DFT results

MnFePtNi5 [Amm2] by DFT-LDA => magnetization M 1.2 Bohr magnetons per atom
MnBiO₃ [Pm-3m] by LDA (VWN) => magnetization M 0.7 Bohr magnetons per atom [experiment: MnBiO3 (monoclinic distorted perovskite, C2/c): saturation moment per atom 0.784 μB (magnetization)]
Fe₂ZrSn₂ [I4/mmm] by r²SCAN => magnetization M 1.1 Bohr magnetons per atom
Ta₂Ru₇Co [P3m1] by r²SCAN => magnetization M 0.1 Bohr magnetons per atom
Co₃NiCu₂ [P4mm], (001) in-plane biaxial strain of +1% by PBEsol+SOC => magnetization M 0.9 Bohr magnetons per atom
YFeCd5 [P4/mmm], -0.8% biaxial strain in the (110) plane by HSE12 (remark: not the ground state) => magnetization M 0.0 Bohr magnetons per atom
MnRu₅Sn₆ [C2/m] by r²SCAN => magnetization M 0.5 Bohr magnetons per atom
FeZnSn₂O₆ [R3] by GGA-PBEsol => magnetization M 0.4 Bohr magnetons per atom